Simulation summary

According to MACE-MPA-0 (machine-learned potential), trigonal ordered InP0.5Sb0.5 (space group P3m1) has a bulk elastic modulus of 50 GPa.
According to optB88-vdW, tetragonal Pt2NCl (space group P-4m2) has a bulk elastic modulus of 127 GPa.
According to MACE-MPA-0 (machine-learned potential), orthorhombic SrHfFe2Ga10 (space group Pmmm) has a bulk elastic modulus of 74 GPa.
At the r2SCAN+D3(BJ) level, γ-ZnCl2 shows a bulk elastic modulus of 22 GPa. Experimentally, ZnCl2 (distorted CdI2 type) has a bulk modulus of 45 GPa (high-pressure form).
According to SevenNet-l3i5+D3(BJ) (machine-learned potential), tetragonal ordered Sn0.5Si0.5S2 (space group P-4m2) has a bulk elastic modulus of 26 GPa.
According to DFT-PBE, trigonal LuCu2InO4 (space group P-3m1) has a bulk elastic modulus of 120 GPa.
According to DFT-PBEsol, trigonal B2NP (space group P3m1) has a bulk elastic modulus of 222 GPa.
At the PET-MAD-S 1.6+D3(BJ) (machine-learned potential) level, rhombohedral Cd7S4Se3 (space group R3m) shows a bulk elastic modulus of 57 GPa.
According to DFT-PBEsol, trigonal ordered In0.5Ga0.5N (space group P3m1) has a bulk elastic modulus of 153 GPa.
At the DFT-PBEsol level, zinc-blende GaP (space group F-43m) shows a bulk elastic modulus of 87 GPa. When it is measured, the bulk modulus is 88.2 GPa (300 K, from measured elastic constants).
According to PET-MAD-S 1.6 (machine-learned potential), SrPt2 (space group Fd-3m) (on the lattice of BaPt2) has a bulk elastic modulus of 91 GPa.
According to PET-OMat-S+D3(BJ) (machine-learned potential), trigonal ordered Hg0.25Zn0.75S (space group P3m1) has a bulk elastic modulus of 70 GPa.
At the MACE-MPA-0 (machine-learned potential) level, L12 NiPt3 shows a bulk elastic modulus of 240 GPa.
According to LAK, cubic Bi3InN4 (space group Pm-3m) has a bulk elastic modulus of 127 GPa.
At the DFT-PBEsol level, cubic TiNbRu2 (space group Fm-3m) shows a bulk elastic modulus of 246 GPa.
At the PET-MAD-S 1.6 (machine-learned potential) level, hexagonal YGa2 (space group P6/mmm) shows a bulk elastic modulus of 75 GPa.